Calculated properties

At the r2SCAN level, Ag2TlBiCl6 (R3, rhombohedral) shows an ε(0) of 13.5.

According to r2SCAN, YInO3 (yttrium indium oxide) (Pnma, orthorhombic) (under 1.5 GPa) has an ε(0) of 35.4. Measurements on YInO3 (P63cm) at ambient pressure find a static permittivity of 10 (295 K, impedance spectroscopy).

According to r2SCAN, Mg3Zn3S2Te3Se (Cm, monoclinic) has an ε(0) of 8.7.

According to PBEsol, KCN (Pmmn) has an ε(0) of 4.8. As measured, KCN (Fm-3m) has a static permittivity of 6.15 (298 K, at 2 MHz).

At the PBEsol level, Cs2TaNbO6 (Amm2) shows an ε(0) of 14.4.

At the r2SCAN level, Mg2BiN3 (Cmc2_1, orthorhombic) (remark: doubtful) shows an ε(0) of 11.1.

At the r2SCAN+D3(BJ)-ATM level, rhombohedral cadmium metastannate shows an ε(0) of 11.4.

According to r2SCAN, ScAl4As5 (I-4) (on the lattice of GaAl4As5) has an ε(0) of 10.6.

According to r2SCAN, SrMgCdH6 (P312, trigonal) has an ε(0) of 17.4.

According to PBEsol, Cs2B2ZrO6 (R-3m) (remark: doubtful: it relaxed to a cell whose proportions differ from the given one's by over 8%) has an ε(0) of 9.1.

According to r2SCAN+D3(BJ), MgCaO2 (R-3m) (-2.4% biaxial strain in the (0001) plane, other dimensions held) has an ε(0) of 10.9.

According to r2SCAN+D3(BJ)-ATM, NaCdClBr2 (P2_1/m, monoclinic) has an ε(0) of 7.0.

At the r2SCAN level, Bi2O3 (bismuth oxide) (P-42_1c, tetragonal) shows an ε(0) of 34.2. Measurements on Bi2O3 (P21/c) find a static permittivity of 40.

At the r2SCAN level, Li3WO3F3 (R3, rhombohedral) shows an ε(0) of 10.0.

According to r2SCAN, Ba2PdO4 (Cmmm, orthorhombic) (remark: doubtful) has an ε(0) of 17.3.

At the PBEsol level, wurtzite MgTe (P63mc) shows an ε(0) of 8.0. As measured, it has a static permittivity of 6.1 (β, wurtzite).

At the r2SCAN level, CsRbTeF6 (P3) shows an ε(0) of 8.1.

At the r2SCAN level, CaMg5N4 (C2) shows an ε(0) of 13.8.

According to PBEsol, Ca2ZnO3 (P-3m1, trigonal) has an ε(0) of 22.6.

According to r2SCAN, KNaCdTe2 (I-4m2, tetragonal) has an ε(0) of 15.9.

According to PBEsol, BaLuF5 (P4/mmm, tetragonal) has an ε(0) of 13.5.

According to PBEsol, Cd2SnS4 (I-42m, tetragonal) has an ε(0) of 9.3.

At the PBEsol level, RhAsTe (P213) (remark: doubtful) shows an ε(0) of 31.7.

At the r2SCAN level, SrCd2F6 (P-31m, trigonal) shows an ε(0) of 7.7.

According to r2SCAN, double perovskite Ba2LuSbO6 has an ε(0) of 20.3.

According to PBEsol, Lu4N2Te2Se (C2/m, monoclinic) (remark: doubtful) has an ε(0) of 17.5.

According to PBEsol, MgGeTeO6 (P312, trigonal) has an ε(0) of 10.4.

At the PBEsol level, high-pressure delta-vanadium pentoxide (+1.5% biaxial strain parallel to (010)) shows an ε(0) of 93.9. In the lab, unstrained V2O5 (Pmmn) shows a static permittivity of 13.8.

At the PBEsol level, Ba2AlNbO6 (barium aluminum niobate) (Fm-3m, cubic) (under 6 GPa) shows an ε(0) of 22.3.

At the PBEsol level, SnF3 (Fm-3m, cubic) shows an ε(0) of 9.0.

At the r2SCAN level, CdZn4S2Se3 (R3m, rhombohedral) shows an ε(0) of 9.3.

At the SOGGA level, Mg2SnO4 (Pbam) shows an ε(0) of 10.6. Experimentally, Mg2SnO4 (alloy, Fd-3m) has a static permittivity of 7.6 (microwave cavity).